Calculated properties

* Pb2Bi2Te5 [P-3m1]: optB88-vdW average volume per atom 38 Å³ per atom
* alpha-Sn: GFN1-xTB (tight binding) average volume per atom 34 Å³ per atom [expt.: volume 34.19 Å³/atom (diffraction)]
* HfZrVRe3 [P6_3mc], +1.5% biaxial strain in the (0001) plane: DFT-PBE average volume per atom 17 Å³ per atom
* Nb2As3 [C2/m]: DFT-PBEsol average volume per atom 19 Å³ per atom
* otavite (CdCO3): DFT-PBE average volume per atom 12 Å³ per atom [expt.: volume 11.39 Å³/atom (diffraction)]
* InAlO3 [R3m], -1.5% biaxial strain in the (10-10) plane: DFT-PBE average volume per atom 11 Å³ per atom
* ordered Sn0.3Si0.7 [R3m], +0.75% biaxial strain in the (0001) plane: DFT-PBEsol average volume per atom 24 Å³ per atom
* ordered Sc0.5In0.5N [R-3m], at 2 GPa: DFT-PBE average volume per atom 12 Å³ per atom
* TiZr2O6 [I4/mmm]: DFT-PBEsol average volume per atom 10 Å³ per atom
* V2CN [P4/mmm]: GFN1-xTB (tight binding) average volume per atom 9 Å³ per atom
* GeSi2N4 [Pm]: GFN1-xTB (tight binding) average volume per atom 12 Å³ per atom
* SiC4 [R3m], -2% biaxial strain in the (0001) plane: GFN1-xTB (tight binding) average volume per atom 7 Å³ per atom